{"compound": "orthorhombic nickel selenate", "space_group": "Cmcm", "method": "r2SCAN+U", "volume [Å³ per atom]": 11.7, "observed": "volume 11.58 Å³/atom (diffraction)"}
{"compound": "SrYbZn2O4", "space_group": "P21/c", "method": "r2SCAN", "volume [Å³ per atom]": 12.8}
{"compound": "rhombohedral Bi₃SbS₆", "space_group": "R3", "method": "r2SCAN+rVV10", "volume [Å³ per atom]": 27.2}
{"compound": "cubic V₃Co₃O", "space_group": "Fd-3m", "method": "r2SCAN", "volume [Å³ per atom]": 11.1}